We ran EAM (force field) on Ni₄Pt₄Fe (space group I4/mmm, no. 139) and found that its lowest zone-center optical phonon frequency (negative if imaginary) is 88.99 cm^-1.

We ran MACE-MPA-0 (machine-learned potential) on Au₂Fe₃ (space group P4/mmm, no. 123) and found that its modulus of rigidity (Hill average) is 50.97 GPa, its VRH Young's modulus is 136.9 GPa, its elastic tensor component C11 is 201.6 GPa, its elastic tensor component C12 is 102.5 GPa, its elastic tensor component C13 is 130.1 GPa and its elastic tensor component C33 is 178.9 GPa.

When PtNbS₂Se₂ (space group Pm, no. 6) (at 3 GPa) is calculated with GFN1-xTB (tight binding) (remark: doubtful: it relaxed to a cell whose proportions differ from the given one's by over 8%), the V/N is 16.2 A^3/atom.

We ran DFT-PBEsol on GaTlF₆ (space group R3̄, no. 148) (lattice fixed to that of InGaF₆) (remark: doubtful: two programs disagree under PBEsol) and found that its isotropic Poisson ratio (VRH) is 0.212.

We ran SCAN on Al₂GaCo₃ (space group I4/mmm, no. 139) (I4/mmm configuration, 67% heteroatomic pairs) and found that its electronic DOS in a window of about ±0.4 eV centered on the Fermi energy is 0.494 states/eV per atom.

When In₃Rh₄Sc (space group Pmmm, no. 47) is calculated with LDA (VWN), the electronic DOS in a window of about ±0.2 eV centered on the Fermi energy is 0.297 states/eV per atom.

When CsLi2Cl3 (space group P-4m2) is calculated with r²SCAN-L, the V/N is 24.5 A^3/atom.

When AgBi3O6 (space group P2/m) is calculated with optB88-vdW+U, the hole conductivity effective mass (directional harmonic mean) is 2.635 m_e.

When In2Al4As5P (space group P3m1) is calculated with SOGGA, the transverse sound velocity v_t of the polycrystalline aggregate is 2.773 km s⁻¹ and the θ_D from elastic constants is 319.8 K.

We ran DFT-PBEsol on Ni₄CoPt (space group Pmmm, no. 47) and found that its electronic DOS in a window of about ±0.2 eV centered on the Fermi energy is 1.256 states/eV per atom, its spin polarization near the Fermi level is -69.38 % and its largest atomic spin magnetic moment is 1.799 μ_B.

We ran DFT-PBEsol on Co₅Pt₂Fe₂Mn (space group P4/mmm, no. 123) and found that its electronic DOS in a window of about ±0.2 eV centered on the Fermi energy is 1.035 states/eV per atom, its spin polarization near the Fermi level is -19.20 % and its largest atomic spin magnetic moment is 2.672 μ_B.

We ran PET-OMat-S (machine-learned potential) on Co₅Si (space group P6̄2m, no. 189) and found that its formation energy per atom is -0.18 eV per atom.

We ran DFT-r2SCAN on Mo4WAl (space group C2/m) (+1% biaxial strain in the (001) plane) and found that its electronic DOS in a window of about ±0.2 eV centered on the Fermi energy is 0.531 states/eV per atom, its E_strain is 4.249 meV atom⁻¹ and its average in-plane stress (tensile positive) is 4.269 GPa.

We ran DFT-r2SCAN on AlZnPd₂Sr (space group I4̄m2, no. 119) and found that its electronic DOS in a window of about ±0.2 eV centered on the Fermi energy is 0.409 states/eV per atom, its modulus of rigidity (Hill average) is 22.34 GPa, its VRH Young's modulus is 61.20 GPa, its elastic tensor component C11 is 109.6 GPa, its elastic tensor component C12 is 47.24 GPa and its elastic tensor component C13 is 72.92 GPa.

We ran EAM (force field) on Pt7Ni (space group Fm-3m) and found that its bulk modulus K is 282 GPa.

When CdZn₂Sn₃Se₃Te₃ (space group P31m, no. 157) is calculated with DFT-r2SCAN, the formation energy per atom is -0.46 eV per atom.

When GeSe (space group Pm-3m) is calculated with DFT-r2SCAN, the calculated density is 6.077 g/cm³, the nearest-neighbor distance averaged over all atoms is 2.997 angstrom, the unit-cell edge length a is 3.460 angstrom and the average of the 8 shortest interatomic distances from the Ge site is 2.997 angstrom. As measured, GeSe (orthorhombic, Pnma) has a density of 5.6 g/cm³ (298 K).

We ran MACE-MPA-0 (machine-learned potential) on Zn₂CoIr (space group P4/mmm, no. 123) (remark: doubtful: it relaxed to a cell whose proportions differ from the given one's by over 8%) and found that its lowest zone-center optical phonon frequency (negative if imaginary) is 120.5 cm^-1.

We ran DFT-r2SCAN on H₄MnO₂Cl₂ (space group C2/m, no. 12) ([001] axis strained uniaxially by +1.5%) (remark: not the ground state) and found that its magnetization M is 0.56 μB/atom.

When CuSrSe₂ (space group Cmcm, no. 63) is calculated with vdW-DF-cx, the electronic DOS in a window of about ±0.2 eV centered on the Fermi energy is 0.147 states/eV per atom.

When brannerite-type ZnV2O6 (space group C2/m) is calculated with DFT-PBEsol, the V/N is 10.9 A^3/atom. Measurements on ZnV2O6 (C2) find a volume of 11.07 Å³/atom (diffraction).

When NiTa₄ (space group I4/m, no. 87) is calculated with vdW-DF2, the V/N is 17.7 A^3/atom.

When Fe₂O (space group P3̄m1, no. 164) is calculated with DFT-PBEsol, the V/N is 10.2 A^3/atom.

We ran DFT-PBEsol on Zn₄HgS₂Se₃ (space group R3m, no. 160) and found that its hole conductivity effective mass (directional harmonic mean) is 0.239 m_e.

When AlGa₅Sb₃As₃ (space group P3m1, no. 156) is calculated with MACE-MPA-0 (machine-learned potential), the V/N is 26.8 A^3/atom.

We ran PET-MAD-S 1.6 (machine-learned potential) on MgCdSe2 (space group P-6m2) and found that its formation energy per atom is -1.04 eV per atom.

We ran DFT-r2SCAN on AuSrSe₂ (space group C2/m, no. 12) (remark: doubtful: the cells may differ in a second way, such as a distortion that only some of them made, so their differences needn't come from the stated change) and found that its Se-site bond distance averaged over the first neighbor shell is 2.465 angstrom.

When YZnAl (space group Imm2) is calculated with N12, the calculated band-gap energy is 0.00 eV.

When Al₄Ga₃PdCa₂ (space group P4̄m2, no. 115) is calculated with optB88-vdW, the V/N is 20.0 A^3/atom.

We ran DFT-r2SCAN on ZnIn₂SiO₄ (space group C2/m, no. 12) and found that its calculated density is 6.643 g/cm³, its nearest-neighbor distance averaged over all atoms is 1.943 angstrom, its unit-cell edge length a is 12.95 angstrom, its lattice constant b is 2.876 angstrom, its c-axis lattice parameter is 5.229 angstrom and its β angle of the conventional unit cell is 96.40 °.

We ran DFT-PBEsol on Na₃TeF (space group Pm3̄m, no. 221) (biaxial ε_∥ = +0.5%, (001) plane) and found that its m_e* is 0.23 m_e.

We ran DFT-HSE06 on Zr5Si2C3 (space group R-3m) and found that its calculated band-gap energy is 0.00 eV.